Calculated properties

With HSE, we obtain for GdScO2 (R-3m) a computed smallest direct gap of 0.84 eV.
Calculations on skutterudite Sn3Ir2Se3 with HSE yield a computed smallest direct gap of 1.13 eV and a computed Eg^SOC of 1.16 eV.
As measured, MgTi2O2(PO4)2 (P21/c) has a band gap of 3.37 eV (powder, diffuse reflectance). With HSE, we obtain for MgTi2O2(PO4)2 (P2_1/c) a computed smallest direct gap of 5.27 eV, a density of 3.26 g/cm³ and a ΔE vs. competing phases of -6 meV per atom.
With HSE, we obtain for Zn2Ti3O8 (P4332) a computed smallest direct gap of 4.42 eV.
Calculations on IrSbTe (P213) with HSE yield a computed smallest direct gap of 1.61 eV and a computed Eg^SOC of 1.22 eV.
Calculations on CdSiAsP (I2_12_12_1) with HSE yield a computed smallest direct gap of 1.86 eV, a computed Eg^SOC of 1.84 eV, a density of 4.53 g/cm³ and a ΔE vs. competing phases of 7 meV per atom.
With HSE, we obtain for boron trioxide-I a computed smallest direct gap of 8.71 eV.
Calculations on orthorhombic BiSbSe3 (Pnma) with HSE yield a computed smallest direct gap of 1.41 eV.